ordered In0.5Al0.5Sb (space group P-4m2), ε_[100] = -0.5%, uniaxial | DFT-PBEsol | volume 32 Å³/atom
Hf3ZrTiN5 (space group Imm2) | DFT-PBE | volume 11 Å³/atom
Ag2PdSn (space group Pm), -2% biaxial strain in the (001) plane | SevenNet-l3i5 (machine-learned potential) | volume 18 Å³/atom
AlB3N2P2 (space group P3m1), -2.4% isotropic strain within the (0001) plane | PBE+D3(BJ) | volume 10 Å³/atom
alpha-titanium (space group P6_3/mmc) | spline MEAM (force field) | volume 17 Å³/atom; vs experimental value: volume 17.64 Å³/atom (diffraction)
ordered Ta0.5Nb0.5C (space group R-3m) | DFT-r2SCAN | volume 11 Å³/atom
vanadium mononitride (VN) (space group P6_3/mmc), +1% isotropic strain within the (0001) plane | DFT-PBE | volume 9 Å³/atom; vs experimental value: unstrained VN (Fm-3m): volume 8.77 Å³/atom (diffraction)
CoLi2O4Ti (space group P1), Cm configuration | DFT-PBE | volume 9 Å³/atom
BaLu2Zr (space group P-6m2) | DFT-PBEsol | volume 30 Å³/atom
O6Pb2RuZr (space group P4mm), at 8 GPa | MACE-MPA-0 (machine-learned potential) | volume 13 Å³/atom
HgCl (space group I4/mmm) | rev-vdW-DF2 | volume 28 Å³/atom; vs experimental value: volume 27.35 Å³/atom (diffraction)
WTiGe2Si2 (space group P4mm) | DFT-PBEsol | volume 14 Å³/atom
BaC2F2O6Pb2 (space group R-3m), -1.5% isotropic strain within the (10-10) plane | rev-vdW-DF2 | volume 14 Å³/atom; vs experimental value: unstrained BaC2F2O6Pb2 (R-3m): volume 14.03 Å³/atom (293 K, diffraction)
lithium hexafluoromanganate(IV) (Li2MnF6) (space group P-31c), collinear AFM, moments changing sign from one (0001) plane to the next | DFT-PBE | volume 11 Å³/atom; vs experimental value: Li2MnF6 (P-3m1): volume 10.44 Å³/atom (diffraction)
CuAu-I-type GaSb0.5As0.5 | DFT (LDA) | volume 25 Å³/atom
AlGe2SbTe5 (space group P3m1) | rVV10 | volume 30 Å³/atom
ordered BaZr0.5Ti0.5O3 (space group Fm-3m), at 10 GPa | rigid-ion Morse (force field) | volume 13 Å³/atom
CdZn5S3Te3 (space group P3m1) | DFT (LDA) | volume 24 Å³/atom
Al2Ga3InN6 (space group P-4m2) | MACE-MPA-0 (machine-learned potential) | volume 12 Å³/atom
β-manganese pyrovanadate (space group C2/m), +1% isotropic strain within the (100) plane | PET-OMat-S (machine-learned potential) | volume 13 Å³/atom; vs experimental value: unstrained Mn2V2O7 (C2/m): volume 12.85 Å³/atom (diffraction)
MgZnSSe (space group P3m1), +2.4% biaxial strain in the (0001) plane | DFT-PBEsol | volume 23 Å³/atom
ordered In0.5Ga0.5P0.5Sb0.5 (space group P3m1), -2.4% isotropic strain within the (0001) plane | DFT-PBEsol | volume 26 Å³/atom
Co2NiSi2V (space group P2_1/m), ε_[001] = +0.5%, uniaxial | PET-OMat-S (machine-learned potential) | volume 12 Å³/atom
InPbSi (space group P63/mmc), at 1.5 GPa | SCAN | volume 24 Å³/atom
HfO7Y2Zr (space group Cm) | DFT-r2SCAN | volume 13 Å³/atom
GaInO3 (space group Cm) | SCAN | volume 15 Å³/atom; vs experimental value: GaInO3 (P63/mmc): volume 11.42 Å³/atom (diffraction)
zinc metastannate (ZnSnO3) (space group R32) | MACE-MPA-0 (machine-learned potential) | volume 12 Å³/atom
ordered In0.5Ga0.5AlO3 (space group R3), ε_[0001] = -2%, uniaxial | DFT-r2SCAN | volume 10 Å³/atom
ordered NbAs0.5P0.5 (space group Cm) | DFT-PBE | volume 17 Å³/atom
HfZrSi2O8 (space group I-4m2), +2% biaxial strain in the (110) plane | DFT-PBEsol | volume 11 Å³/atom
ordered HfGe0.5Si0.5O4 (space group Pmmm) | DFT-PBE | volume 11 Å³/atom
cesium strontium chloride (CsSrCl3) (space group Cm), ε_[100] = -1.5%, uniaxial | DFT-PBEsol | volume 35 Å³/atom